Computed values

Crystal	Space group	Case	Method	Remark	Result	measured
Sr2CuF6	Cmce	-	HSE	-	computed band gap 5.5 eV	-
Sc2TaCo	Imm2	-1% biaxial strain in the (010) plane	r2SCAN+rVV10	-	density of states within about 0.2 eV of the Fermi level 0.733 states/eV per atom; mean Fermi velocity 2.990 10⁵ m/s; energy relative to the unstrained cell 3.038 meV/atom; mean in-plane stress, positive in tension -2.632 GPa	-
tetragonal KCoF3	No. 123	ε_[001] = -0.75%, uniaxial	r²SCAN	-	net magnetic moment 0.0 μB per atom	-
monoclinic CuHgAlSe3	No. 8	-	SevenNet-l3i5 (machine-learned potential)	-	volume 25 Å³ per atom	-
orthorhombic PtGe2	No. 58	-	HSE	-	density of states within about 0.2 eV of the Fermi level 0.270 states/eV per atom; shear modulus (Hill average) 64.54 GPa; Young's modulus (Hill average) 166.9 GPa; Poisson's ratio (Hill average) 0.293; longitudinal speed of sound in a polycrystal 4.528 km/s; transverse speed of sound in a polycrystal 2.450 km/s	-
TiO	P-62m	+1.5% biaxial strain in the (0001) plane	HSE	-	volume 10 Å³ per atom	unstrained TiO (Fm-3m): volume = 9.11 Å³/atom (diffraction)
rhombohedral Rb3SbF6	No. 146	-	HSE	-	lattice constant a 6.870 Å; lattice constant c 15.75 Å; density 3.809 g/cm³; mean distance to the nearest neighbour 2.351 Å; shortest distance from F to its first shell of neighbours 2.059 Å; longest distance from F to its first shell of neighbours 2.319 Å	-
cubic Fe3Ge	No. 221	under biaxial strain of +1% in the (001) plane	TM	-	density of states within about 0.2 eV of the Fermi level 0.674 states/eV per atom; mean Fermi velocity 2.787 10⁵ m/s; spin polarisation near the Fermi level -36.24 %; largest spin moment on one atom 2.246 μB; energy relative to the unstrained cell 1.587 meV/atom; mean in-plane stress, positive in tension 2.036 GPa	unstrained Fe3Ge (Pm-3m): ordered moment = 2.2 μB (for Fe, magnetization and Mossbauer spectroscopy)
monoclinic CrMoPAs3	No. 8	-	r²SCAN	-	density of states within about 0.2 eV of the Fermi level 0.295 states/eV per atom	-
tetragonal Ba2Pt3HgSn4	No. 115	-	LDA	-	volume 24 Å³ per atom	-
trigonal AgInSe2	No. 156	-	PET-OMAD-S (machine-learned potential)	-	lowest optical phonon at the zone centre (negative if imaginary) 24.12 cm⁻¹	-
LaCuAuSn2	I-4m2	-	vdW-DF3-opt1	-	formation energy -0.5 eV per atom	-
trigonal MgHg5Se2Te4	No. 156	-	PET-OMat-S (machine-learned potential)	-	shear modulus (Hill average) 12.96 GPa; Young's modulus (Hill average) 34.60 GPa; elastic constant C11 53.75 GPa; elastic constant C12 29.31 GPa; elastic constant C13 21.92 GPa; elastic constant C33 61.20 GPa	-
rhombohedral NiLi6	No. 166	-	PET-OMat-S (machine-learned potential)	-	shear modulus (Hill average) 5.77 GPa; Young's modulus (Hill average) 15.92 GPa; elastic constant C11 39.52 GPa; elastic constant C12 15.91 GPa; elastic constant C13 11.27 GPa; elastic constant C33 41.72 GPa	-
rhombohedral COTe	No. 160	ε_[11-20] = +1%, uniaxial	optB88-vdW	doubtful: the differences between the cells may be largely numerical noise or rounding	lowest optical phonon at the zone centre (negative if imaginary) 66.97 cm⁻¹	-
trigonal Ti6O	No. 162	under biaxial strain of -3.6% in the (11-20) plane	HSE	-	density of states within about 0.2 eV of the Fermi level 0.466 states/eV per atom; energy relative to the unstrained cell 37.67 meV/atom; mean in-plane stress, positive in tension -11.64 GPa	-
orthorhombic LaCoO3	No. 74	external pressure of 3 GPa	GGA-PBEsol	-	computed band gap 0.0 eV	LaCoO3 (R-3c) at ambient pressure: band gap = 0.3 eV
Sr2ErPt4Si3	P-4m2	-2% biaxial strain in the (001) plane	GGA-PBEsol	-	strain normal to the (001) plane 2.467 %	-
cubic Fe3Pt	No. 223	120° magnetic order	GGA-PBEsol	-	density of states within about 0.2 eV of the Fermi level 1.230 states/eV per atom; largest spin moment on one atom 2.440 μB; energy relative to the parallel start 164.4 meV per Fe atom	Fe3Pt (Cu3Au type, Pm-3m): ordered moment = 2.7 μB (for Fe, 4.2 K, atomically ordered)
trigonal SrFe2O6	No. 162	-	HSE	not the ground state	computed band gap 2.4 eV	-
tetragonal RhCo4	No. 87	-	GGA-PBEsol	-	net magnetic moment 1.5 μB per atom	-
Li2TlAsS4	I-42m	-	GGA-PBEsol	-	volume 22 Å³ per atom	-
cubic LaCoZn3	No. 221	external pressure of 15 GPa	SCAN	doubtful	spin polarisation near the Fermi level -1.13 %; largest spin moment on one atom 0.677 μB	-
monoclinic C18H12N2O2	No. 5	external pressure of 6 GPa	HISS	-	computed band gap 3.7 eV	-
orthorhombic Ca2MnO3	No. 71	-	WC	-	largest spin moment on one atom 4.357 μB	-
rhombohedral BiOF	No. 166	-	PBEsol+D3	-	mean electron effective mass 0.57 electron masses	-
orthorhombic Mn3Fe2Ni2	No. 44	external pressure of 15 GPa	MEAM (force field)	-	volume 11 Å³ per atom	-
hexagonal SnTe2	No. 186	-	r2SCAN+D3(BJ)	-	formation energy -0.1 eV per atom	-
Mg4SSe3	Pmm2	-	GGA-PBEsol	-	elastic Debye temperature 261.1 K	-
Mn2NiPdAl4	Pmmm	+4.5% biaxial strain in the (001) plane	SOGGA	-	net magnetic moment 0.6 μB per atom	-
trigonal Cu2Ga2Sn	No. 164	-	HSE	-	formation energy 0.0 eV per atom	-
tetragonal TiPt2Al	No. 123	under biaxial strain of -2% in the (001) plane	EAM (force field)	doubtful: it relaxed to a cell whose proportions differ from the given one's by over 8%; without LO-TO splitting	highest zone-center phonon frequency 273 cm⁻¹	-